crystal & symmetry & system & method & result & experiment \\
\hline
Na$_2$BaSbH & P4/mmm & - & r²SCAN+rVV10, averaged at 300 K & ⟨m$_h$*⟩ 0.34 m₀ & - \\
rock-salt HgPo & - & (311) facet & r²SCAN+rVV10 & surface energy 0.41 J/m2 & - \\
β-NiH & - & - & r2SCAN & ρ 7.96 g cm⁻³; signed distance to the hull of all other phases (positive above) 5 meV/atom; atomization energy per atom 3.50 eV atom⁻¹; DOS at E$_F$ 0.37 per eV per atom & - \\
Tl2MgCl4 & I4/mmm & - & DD-r²SCANH with spin-orbit coupling & calculated band-gap energy 5.62 eV & - \\
tetragonal YC$_2$ & - & - & anisotropic Eliashberg theory in r²SCAN & T$_c$ (anisotropic Eliashberg, r2SCAN) 3.3 K & superconducting temperature = 3.88 K \\
KCdAs$_3$O$_6$ & P3c1 & - & r2SCAN & net magnetic moment μ 0.00 Bohr magnetons per atom & - \\
KZn4As3 & R-3m & - & HSE06 & calculated smallest direct band-gap energy E$_g$,dir 0.69 eV & - \\
BaLa2MgO5 & I4/mcm & - & r2SCAN & static ε$_r$ 31.5 & - \\
Bi$_2$Se$_3$ & C2/m & - & r2SCAN & E$_{form}$ -0.43 eV atom⁻¹ & Bi2Se3 (R-3m): formation enthalpy = -33.9 kcal/mol (298 K, vapour pressure) \\
AcH$_2$ & Fm$\bar{3}$m & - & r2SCAN & mean atomic volume 17.3 A^3/atom & - \\
CaGa$_2$S$_4$ & I$\bar{4}$ & - & r2SCAN & net magnetic moment μ 0.00 Bohr magnetons per atom & - \\
SnCl$_2$F$_2$ & Cmce & - & rev-vdW-DF2 & ρ 3.29 g cm⁻³; signed distance to the hull of all other phases (positive above) -35 meV/atom & - \\
Ra3Au & Immm & - & PBEsol with the coupling to phonons & electronic heat capacity coefficient γ$_{el}$ 9.63 mJ/(mol K²) & - \\
Ca$_2$ZnGe$_3$ & P6$_3$/mmc & - & r2SCAN & net magnetic moment μ 0.00 Bohr magnetons per atom & - \\
CaCu$_2$P$_2$ & I4/mmm & - & r2SCAN & mean atomic volume 15.5 A^3/atom & - \\
ZrPtSi & Pnma & - & r2SCAN & E$_{form}$ -1.24 eV atom⁻¹ & - \\
Mo$_3$Se$_2$Br & P2$_1$/m & - & rev-vdW-DF2 & mean atomic volume 23.7 A^3/atom & - \\
Au2GeS3 & Cmc21 & - & r²SCAN, of the electrons alone & RI 2.568; birefringence 0.319 & - \\
LiPd$_2$Ga$_3$ & P$\bar{3}$m1 & - & r2SCAN & bulk modulus 112 GPa & - \\
SrAsBr & P2$_1$/m & - & r²SCAN+rVV10 & E$_{form}$ -1.71 eV atom⁻¹ & - \\
La$_2$CCl & R$\bar{3}$m & - & PBEsol & clean-limit coherence length 2034 nm; λ⟨ω²⟩ 233 meV²; London magnetic penetration depth of the defect-free crystal 64 nm; ω$_{ln}$ 17.6 meV & - \\
Y$_2$InAl$_3$ & P6$_3$/mmc & - & r2SCAN & flat-surface absorptance averaged over the solar spectrum 42 %; LSPR quality factor −ε′/ε″ (λ = 250 nm) 0.90; spectral reflectance at 250 nm 63 %; reflectance difference between polarizations at 250 nm 3 points & - \\
rhombohedral KIO$_3$ & R3m & - & HSE06 & mean atomic volume 18.5 A^3/atom & KIO3 (P1): volume = 17.76 Å³/atom (diffraction) \\
CuC$_4$N$_3$ & Pmn2$_1$ & - & r²SCAN+D4 & net magnetic moment μ 0.00 Bohr magnetons per atom & - \\